Calculated properties

Y7ScO12 (C2/c) was studied in r²SCAN, where its magnetic moment equals 0.00 μB per atom.

Hf₂Se (P6₃/mmc, no. 194) was studied in r²SCAN+rVV10, for the best-conducting or the mean polarisation (remark: above a zero of ε1 at 0.53 eV that is too damped to count), where its first plasmon energy Ep (best-conducting or mean polarisation) equals 19.09 eV.

Within MPB, on r²SCAN with the gap of G0W0 from r²SCAN, cubic TaScPb₂O₆ (Fm3̄m, no. 225) (gap: G0W0) is found to have a min. wavelength for anomalous dispersion (negative β2) in a waveguide of 609 nm.

ordered ZnSe₀.₈S₀.₂ (R3m, no. 160) was studied in r²SCAN+rVV10, where its magnetic moment equals 0.00 μB per atom.

LaPdBi (F-43m) was studied in r²SCAN, where its ΔEf equals -1.10 eV per atom.

Within r²SCAN, GaCdON (Pca2₁, no. 29) is found to have an a-axis lattice thermal conductivity at room temperature (r2SCAN, phonon BTE) of 13.02 W/mK, a lattice thermal cond. κ_latt ∥ b (T = 300 K, r2SCAN, Boltzmann eq.) of 12.20 W/mK, a phonon thermal conductivity along the c axis at room temperature from r2SCAN Boltzmann transport calculations of 16.80 W/mK, a MFP below which phonons contribute 50% of κ_lat at room temperature (r²SCAN, BTE) of 123.0 nm, a directionally averaged lattice thermal conductivity κl at room temperature for a monoisotopic composition (Peierls–Boltzmann equation, r2SCAN) of 14.60 W/mK and a four-phonon scattering fraction for heat-carrying modes at room temperature from the Boltzmann transport equation with r2SCAN of 7.2 %.

half-Heusler PtMgSb was studied in r²SCAN, where its electrical resistivity due to phonon scattering at room temperature in the direction of highest conductivity, calculated with r²SCAN equals 11.69 micro-ohm cm, its resistivity ratio of the least conductive to the most conductive direction at the r2SCAN level equals 1.00, its electrical resistivity due to phonon scattering at 77 K, calculated with Ziman's formula and the r2SCAN functional equals 2.15 micro-ohm cm, its r2SCAN relative temperature coefficient of the electron-phonon resistivity, d(ln ρ)/dT, at room temperature equals 0.353 % per K, its τ_Drude (300 K, r2SCAN) equals 10.6 fs and its ħω_p (r²SCAN) equals 6.28 eV.

Within isotropic Eliashberg theory in r²SCAN, LiTi2S4 (C2/m) is found to have a superconducting transition temperature from isotropic Eliashberg theory of 0.4 K.

Within HSE06, Mg(N3)2 (Fddd) is found to have a magnetic moment of 0.00 μB per atom.

Within r²SCAN+rVV10, SnInCuS₄(110) surface (Imma, no. 74) (remark: may be polar) is found to have a γ_surf of 0.67 J/m^2.

When AlAs (F-43m) is measured, the electronic permittivity is 8.16 (sphalerite, extrapolated to high frequency). Within HSEsol, zinc-blende AlAs (F4̄3m, no. 216) is found to have an ε∞ of 8.20, a lowest zone-centre optical mode frequency of 366 1/cm and a highest Γ-point phonon frequency including LO–TO splitting of 407 1/cm.

Within r²SCAN, CuCoHf₂Ge₂ (P2₁/m, no. 11) is found to have a shear modulus μ of 85 GPa and a tensile modulus of 216 GPa.

Experimentally, CrSi (P213) has a volume of 12.33 Å³/atom (diffraction). B20 CrSi was studied in r²SCAN, where its cell volume per atom equals 12.3 A^3/atom.

Within HSE06, Nd3TaO7 (Cmcm) (remark: 4f levels left out) is found to have a calculated smallest valence-to-conduction band separation at the same k-point of 4.93 eV.

Within DD-r²SCANH with spin-orbit coupling, SnInBr₃ (R3c, no. 161) is found to have a difference between the lowest direct and fundamental band gaps (E_dir − Eg) in DD-r2SCANH of 0.13 eV.

Rb3Ga2As2 (Immm) was studied in LDA, where its cell volume per atom equals 30.0 A^3/atom.